DFT results

## Hg2STe (space group R3m, No. 160), Cu substitutional on Hg (next to 1 S and 3 Te), site fraction 1/14
DFT (PBEsol) results
density of states within about 0.4 eV of the Fermi level: 0.158 states/eV per atom

## lead tin telluride (PbSnTe2) (space group R-3m, No. 166), (11-20) face, 9.2-Å-thick slab
DFT (PBE) results
electron affinity: 3.89 eV

## wurtzite SnC (space group P63mc), (10-10) surface, 12.3 Å film, hydrogen-capped
PW91 results
ionization potential: 4.43 eV

## tantalum molybdenum selenide (TaMoSe4) (space group Cm, No. 8), nanosheet, layer count 2
MS2 results
density of states at the Fermi level: 0.553 states/eV per atom

## PtCoO2 (space group R-3m), (11-20) surface, 8.4 Å film
DFT (PBEsol) results
work function: 4.73 eV

## GaAl4P5 (space group Cm), neutral Al vacancy (site 3 of 4), 30-atom cell
WC results
remark: doubtful: the moment doesn't fit the electron count, so bands are partly filled on this k-mesh
net spin moment of the cell: 1.376 μB
largest spin moment on one atom: 0.177 μB

## TiIrO4 (space group Cmmm), In substituting for Ir, 1 in 4
vdW-DF-cx results
density of states within about 0.4 eV of the Fermi level: 0.356 states/eV per atom

## rhombohedral lanthanum oxyfluoride, (0001) face, 20.1-Å-thick slab
r2SCAN meta-GGA results
electron affinity: 1.30 eV

## tin silicide (Sn3Si) (space group R3m, No. 160), (11-20) face, film thickness: 4.5 Å, termination: H
DFT (PBE) results
distance between the film's outermost nuclei other than H: 2.293 Å
shortest distance between two atoms other than H: 2.603 Å

## Zn4S2SeTe (space group Cm), (010) surface, 10.1 Å film
DFT-LDA results
ionization potential: 5.75 eV

## calcite-type aluminum orthoborate (space group R-3c, No. 167)
GW (G0W0 from PBE) results
computed band gap: 8.54 eV

## In4SnPb3 (space group I-42m)
MACE-MPA-0 (machine-learned potential) results
volume: 30.1 Å³/atom

## WMoSe4 (space group P-3m1), Br substituting for Se (site 1 of 4), 1 in 24
DFT-LDA results
remark: doubtful
computed widest gap near the Fermi level: 0.367 eV
experiment: Mo0.5W0.5Se2 (monolayer, P63/mmc): optical gap = 1.57 eV (monolayer, 300 K, photoluminescence)

## 1T-hafnium diselenide, nanosheet, layer count 3
PBE+D3(BJ) results
electron affinity: 5.06 eV

## IrCoSi4 (space group R-3m), (11-20) surface, 5.8 Å film
DFT (PBEsol) results
surface energy: 1.70 J/m2

## Be9Mg2Ga intermetallic (space group P-62m, No. 189)
r2SCAN meta-GGA results
density of states within about 0.4 eV of the Fermi level: 0.168 states/eV per atom
shear modulus (Hill average): 62.21 GPa
Young's modulus (Hill average): 150.2 GPa
highest zone-centre vibration of the computed cell: 614.0 cm⁻¹

## Pt3S2Se4 (space group P-3m1, No. 164), In substitutional on Pt (next to 6 Se), site fraction 1/12
DFT (PBE) results
remark: doubtful: it includes the strain energy of another functional's geometry
substitution energy: 0.05 eV

## magnesium zinc oxide (MgZn2O3) (space group Immm, No. 71)
rigid-ion Morse (force field) results
volume: 9.2 Å³/atom

## barium strontium zirconium oxide (BaSrZr2O6) (space group Fm-3m, No. 225)
rigid-ion Morse (force field) results
shear modulus (Hill average): 102.8 GPa
Young's modulus (Hill average): 259.2 GPa
elastic constant C11: 387.6 GPa
elastic constant C12: 77.61 GPa
elastic constant C44: 77.60 GPa
highest zone-centre vibration of the computed cell: 954.4 cm⁻¹

## aluminum arsenide (AlAs), (110) face, 18.2-Å-thick slab
r2SCAN meta-GGA results
ionization potential: 5.62 eV
experiment: AlAs (F-43m): ionisation energy = 6 eV

## hafnium tin oxide (HfSnO4) (space group I41/amd, No. 141), (101) face, 9.7-Å-thick slab
DFT (PBE) results
electron affinity: 4.42 eV

## rock-salt zirconium mononitride, (001) face, 9.2-Å-thick slab
DFT (PBEsol) results
remark: doubtful: it includes the strain energy of another functional's geometry
surface energy: 1.67 J/m2

## magnesium zinc sulfide (MgZn2S3) (space group Cc, No. 9), (010) face, 11.5-Å-thick slab
DFT (PBEsol) results
electron affinity: 2.95 eV

## hafnium tantalum niobium carbide (HfTa2NbC4) (space group P2/m, No. 10), neutral Ta vacancy (site 2 of 2), supercell size: 32 atoms
DFT (PBEsol) results
mean outward shift of the defect site's first shell of neighbours: 0.041 Å
largest shift of a host atom: 0.085 Å